{"compound": "IrSb", "space_group": "P63/mmc", "method": "r²SCAN", "E_coh per atom [eV/atom]": 5.06, "Fermi-level density of states [per eV per atom]": 0.449}
{"compound": "PdSrSb", "space_group": "P6̄m2, no. 187", "method": "r2SCAN+rVV10", "magnetization M [μB per atom]": 0.00}
{"compound": "HfZnCuKSe₄", "space_group": "Ama2, no. 40", "method": "r2SCAN+rVV10, averaged at 300 K", "mean hole effective mass mh* [mₑ]": 0.94}
{"compound": "CuTlO", "space_group": "Cmcm, no. 63", "method": "r2SCAN+rVV10", "mean atomic volume [Å^3/atom]": 18.0}
{"compound": "Mo2CH", "space_group": "I41/amd", "method": "r²SCAN", "mean atomic volume [Å^3/atom]": 9.6}
{"compound": "orthorhombic perovskite MnNaF₃", "method": "harmonic phonons (r2SCAN+U, with PBEsol+U's Born charges)", "softest zone-centre optic mode frequency (r²SCAN+U, negative when imaginary) [cm-1]": 18, "highest Γ-point phonon frequency without LO-TO splitting (r2SCAN+U) [cm-1]": 468, "wavenumber of the softest cell-doubling mode from r²SCAN+U (negative when imaginary) [cm-1]": 35, "largest imaginary phonon frequency (r2SCAN+U, reported as negative, 0 if none) [cm-1]": 0, "maximum phonon frequency (r2SCAN+U) [cm-1]": 494, "average vibrational frequency from r2SCAN with a Hubbard U correction [cm-1]": 226}
{"compound": "NbTe₂", "space_group": "R3̄m, no. 166", "method": "r2SCAN+rVV10", "width of the photon-energy range with indefinite permittivity [eV]": 0.14, "C* (CIE L*C*h)": 5, "perceptual lightness L*": 66, "CIE a*": 4, "b*": 3, "minimum ħω_p over polarizations [eV]": 0.83}
{"compound": "α-CdP₂", "method": "r2SCAN with independent particles and r2SCAN's gap, at long wavelengths", "long-wavelength birefringence in the independent-particle approximation": 0.089, "independent-particle refractive index in the long-wavelength limit": 3.03, "experimental value": "CdP2 (P43212): refractive index = 3.281 (single crystal, at 632.8 nm, along c, 293 K)"}
{"compound": "PdAs2", "space_group": "Pa-3", "method": "r²SCAN", "crystal density [g/cm3]": 7.77, "energy relative to the most stable decomposition products [meV atom⁻¹]": -97, "E_coh per atom [eV/atom]": 3.63, "Fermi-level density of states [per eV per atom]": 0.15, "experimental value": "density = 7.93 g/cm³ (pyrite, single crystal, calculated from the measured unit cell)"}
{"compound": "TaNa₇As₄", "space_group": "Pmn2₁, no. 31", "method": "at 0 K, r2SCAN+rVV10", "largest component of the clamped Pockels tensor [pm/V]": 4.37, "clamped Pockels figure of merit n³r maximised over direction [pm/V]": 73.5, "maximum clamped n³r/ε (ε along the applied field) [pm/V]": 5.57}
{"compound": "PdLaGe", "space_group": "Pnma, no. 62", "method": "GGA-PBEsol", "PBEsol orientation-averaged coefficient of linear thermal expansion α at 300 K in the full quasiharmonic approximation [×10⁻⁶ K⁻¹]": 17.6, "proportion of the expansion from γ > 0 modes offset by γ < 0 modes at 300 K in PBEsol [%]": 0.0}
{"compound": "Zr2TiMoGe2", "space_group": "Immm", "method": "a learned potential, harmonic, on a structure that the potential relaxed and DFT didn't", "minimum optical mode frequency at Γ from a machine-learning force field (MLFF, imaginary modes negative) [cm-1]": 119, "maximum phonon frequency at Γ from a machine-learned interatomic potential (no NAC) [cm-1]": 310, "minimum phonon frequency over cell-doubling q-points with a machine-learned interatomic potential (negative values denote imaginary frequencies) [cm-1]": 63, "MLIP minimum phonon frequency ω_min (negative if imaginary, otherwise 0) [cm-1]": 0, "maximum phonon frequency (machine-learning potential) [cm-1]": 315, "MLIP-predicted mean phonon wavenumber [cm-1]": 197}
{"compound": "YKO₂", "space_group": "R3̄m, no. 166", "method": "r²SCAN", "electronic part of the relative permittivity (εel)": 3.34, "min. optical phonon freq. (Γ point) [cm-1]": 108, "highest Γ-point phonon frequency including LO–TO splitting [cm-1]": 543}
{"compound": "LaTlO₂", "space_group": "R3m, no. 160", "method": "r²SCAN", "crystal density [g/cm3]": 7.94, "E_coh per atom [eV/atom]": 5.36}
{"compound": "SiP₂O₇", "space_group": "P2₁/c, no. 14", "method": "HSE", "calculated smallest direct band-gap energy Eg,dir [eV]": 7.50}
{"compound": "Sr₂PBr", "space_group": "R3̄m, no. 166", "method": "r2SCAN+rVV10", "mean atomic volume [Å^3/atom]": 31.3}
{"compound": "SbSeBr", "space_group": "P3m1", "method": "G0W0 with spin-orbit coupling", "calculated Eg [eV]": 1.34, "experimental value": "SbSeBr (Pnma): band gap = 1.92 eV (single crystal, photoconductivity spectrum)"}
{"compound": "ThPo", "space_group": "Pm-3m", "method": "r²SCAN", "crystal density [g/cm3]": 11.87, "energy relative to the most stable decomposition products [meV atom⁻¹]": -58, "E_coh per atom [eV/atom]": 4.96, "Fermi-level density of states [per eV per atom]": 0.45}
{"compound": "Ba2Pd", "space_group": "Pnma", "method": "r²SCAN", "crystal density [g/cm3]": 5.56, "energy relative to the most stable decomposition products [meV atom⁻¹]": 81, "E_coh per atom [eV/atom]": 3.10, "Fermi-level density of states [per eV per atom]": 0.77}
{"compound": "Li2OsP2", "space_group": "P4/mbm", "method": "GGA-PBEsol", "magnetization M [μB per atom]": 0.00}
{"compound": "ThP₂Se₆", "space_group": "P4₂/m, no. 84", "method": "HSE", "calculated Eg [eV]": 2.61}
{"compound": "Li2UF5", "space_group": "Cmmm", "method": "PBEsol, harmonic", "softest optical mode frequency at q = 0 in GGA-PBEsol (negative if unstable) [cm-1]": 99, "GGA-PBEsol frequency of the top Gamma-point phonon excluding the LO shift [cm-1]": 491, "lowest phonon frequency at cell-doubling q-points (PBEsol, negative if imaginary) [cm-1]": -40, "largest imaginary phonon frequency from PBEsol (shown as negative, 0 if none) [cm-1]": -40, "ω_max (PBEsol phonons) [cm-1]": 559}
{"compound": "BiSCl", "space_group": "Pnma, no. 62", "method": "r²SCAN", "electron effective mass in the lightest direction [mₑ]": 0.29, "maximum directional electron effective mass [mₑ]": 2.47, "conduction-band density of states effective mass [mₑ]": 1.48, "interband spacing to the next-higher band at the electron band edge [eV]": 0.45, "minimum energy separation to the next conduction band for states near the CBM [eV]": 0.19, "hole effective mass in the lightest direction [mₑ]": 1.75}
{"compound": "LiMgPtSb", "space_group": "F-43m", "method": "r²SCAN", "formation energy from the elements [eV/atom]": -0.47}